{"formula": "Sc6ZnS2", "sg": "P-62c", "xc": "WC", "remark": "doubtful: it includes the strain energy of another functional's geometry", "total energy with respect to the P-62m configuration with 0% unlike-atom pairs [meV atom⁻¹]": -44.91}
{"formula": "Hf2Se", "sg": "P63/mmc", "xc": "r²SCAN", "bulk modulus B [GPa]": 124}
{"formula": "C4H4Cl2HgN2O", "sg": "P21/c", "case": "at 4.5 GPa", "xc": "LDA", "electron effective mass [m_e]": 1.49}
{"formula": "Y3B", "sg": "R-3m", "case": "on the lattice of Y3C", "xc": "vdW-DF", "calculated E_g [eV]": 0.00}
{"formula": "Y2Si2O7", "sg": "Fd-3m", "xc": "GGA-PBEsol", "mean atomic volume [Å³ per atom]": 10.1, "experiment": "Y2Si2O7 (C2/m): volume = 12.92 Å³/atom (280 K, diffraction)"}
{"formula": "V2MoO6", "sg": "P-31m", "case": "+3.6% biaxial strain in the (0001) plane", "xc": "PBEsol+DMFT", "calculated E_g [eV]": 0.00}
{"formula": "CoNiSi", "sg": "P63/mmc", "xc": "GGA-PBEsol", "average DOS within approximately ±0.2 eV of the Fermi level [states/eV per atom]": 0.730}
{"formula": "Cd5Hg2STe6", "sg": "Cm", "xc": "PET-OMat-S+D3(BJ) (machine-learned potential)", "bulk modulus B [GPa]": 41}
{"formula": "Fe3Co3Ni", "sg": "I4mm", "case": "-2.4% biaxial strain in the (110) plane", "xc": "r²SCAN", "net magnetization [μB per atom]": 2.07}
{"formula": "FeCo3Al2", "sg": "P4/mmm", "case": "+1% uniaxial strain along [001]", "xc": "GGA-PBEsol", "average DOS within approximately ±0.2 eV of the Fermi level [states/eV per atom]": 0.400, "spin polarization near the Fermi level [%]": 17.73, "largest on-site spin moment [μB]": 2.765, "magnetocrystalline anisotropy energy (positive for an easy axis) [meV atom⁻¹]": 0.035, "MCA energy density (+ easy axis, − easy plane) [MJ/m³]": 0.491, "M_orb for the most magnetic atomic species [μB]": 0.051}
{"formula": "PtTl2F6", "sg": "P-3m1", "xc": "PET-MAD-S 1.6 (machine-learned potential)", "mean atomic volume [Å³ per atom]": 16.4}
{"formula": "Pb7SnS6Se2", "sg": "P2/m", "case": "-1.5% biaxial strain in the (100) plane", "xc": "HSE", "mean atomic volume [Å³ per atom]": 26.5}
{"formula": "Zr3HfCN3", "sg": "P4/mmm", "xc": "r²SCAN", "ΔH_f [eV atom⁻¹]": -1.76}
{"formula": "Ti5Mo4Ir", "sg": "P4/mmm", "xc": "HSE", "average DOS within approximately ±0.2 eV of the Fermi level [states/eV per atom]": 1.058}
{"formula": "Nb3C", "sg": "Cmcm", "xc": "r²SCAN", "ΔH_f [eV atom⁻¹]": -0.19}
{"formula": "ordered Ga0.625Al0.375Sb", "sg": "Amm2", "xc": "HSE", "calculated E_g [eV]": 1.19}